## InGaScAsS3 in Cm
DFT-PBEsol results
bulk modulus: 26 GPa

## monoclinic PdAu4Sn in C2/m
optB86b-vdW results
density of states within about 0.2 eV of the Fermi level: 0.348 states/eV per atom

## Ca4Mg4SnGe3 in I4mm
DFT-HSE06 results
volume: 24.8 Å³ per atom

## hexagonal aluminum oxide in P63/mmc, at 12 GPa
DFT-PBEsol results
volume: 8.7 Å³ per atom
experimental value: Al2O3 (R-3c) at ambient pressure: volume = 8.47 Å³/atom (diffraction)

## Bi2OS2 in C2/m
HSE06+D3(BJ) results
formation energy: -0.72 eV per atom

## tetragonal AgHg2GaTe4 in I-42m
PET-OMAD-S+D3(BJ) (machine-learned potential) results
remark: without LO-TO splitting
highest zone-center phonon: 205 cm⁻¹

## tetragonal NaLiSrSiO4 in I-4, -3% biaxial strain in the (001) plane
r²SCAN+D4 results
theoretical band gap: 5.58 eV

## monoclinic ordered Nb0.5Ta0.5Al3 in C2/m
DFT-r2SCAN results
mean distance from the Nb site to its 12 nearest neighbours: 2.818 Å